GaCu2InO4 (C2/m)
functional: GGA-PBEsol
cell volume per atom: 12.3 Å^3/atom

rhombohedral BaZrS$_{2}$ (R-3m), [1-100] axis strained uniaxially by +1.5%
functional: SevenNet-l3i5 (machine-learned potential)
cell volume per atom: 23.7 Å^3/atom

NiAs-type PtBi
functional: GGA-PBEsol
cell volume per atom: 22.6 Å^3/atom
experiment: volume 22.13 Å³/atom (diffraction)

In2PAs (R3m)
functional: GGA-PBE
cell volume per atom: 28.0 Å^3/atom

orthorhombic B2CSiZn (Pmn2_1, No. 31), -1.2% strain applied along the [100] axis
functional: GGA-PBEsol
cell volume per atom: 12.3 Å^3/atom

BiSbSeTe2 (R3m), -1.2% uniaxial strain along [0001]
functional: DFT-LDA
cell volume per atom: 30.2 Å^3/atom

orthorhombic Ga$_{3}$AlAs$_{4}$ (Amm2), 8 GPa
functional: r²SCAN
cell volume per atom: 21.0 Å^3/atom

monoclinic ScTaO$_{4}$ (Pc)
functional: GGA-PBEsol
cell volume per atom: 10.7 Å^3/atom

rhombohedral NaMoSO (R3m)
functional: GGA-PBEsol
cell volume per atom: 13.4 Å^3/atom

orthorhombic SnSiO$_{4}$ (Ima2)
functional: rigid-ion Morse (force field)
cell volume per atom: 25.1 Å^3/atom

tetragonal GeSi$_{7}$ (P-4m2), (001)-plane biaxial strain: -3%
functional: revPBE
cell volume per atom: 20.3 Å^3/atom

Ca2RuO4 (Cmce), -2% biaxial strain in the (001) plane
functional: GGA-PBEsol
remark: doubtful
cell volume per atom: 12.0 Å^3/atom
experiment: unstrained Ca2RuO4 (Pbca): volume 12.69 Å³/atom (diffraction)

NiAs-type SnCu (P63/mmc), at 9 GPa
functional: r2SCAN+D3(BJ)
cell volume per atom: 16.9 Å^3/atom
experiment: SnCu (P63/mmc) at ambient pressure: volume 19.33 Å³/atom (diffraction)

orthorhombic ZrTiSiGe (Pmm2)
functional: DFT-LDA
cell volume per atom: 16.3 Å^3/atom

triclinic Ge$_{2}$BiSbTe$_{5}$ (P1)
functional: MACE-MPA-0 (machine-learned potential)
cell volume per atom: 33.2 Å^3/atom

cubic LiBaCl$_{3}$ (Pm-3m)
functional: PBE+D4
cell volume per atom: 22.9 Å^3/atom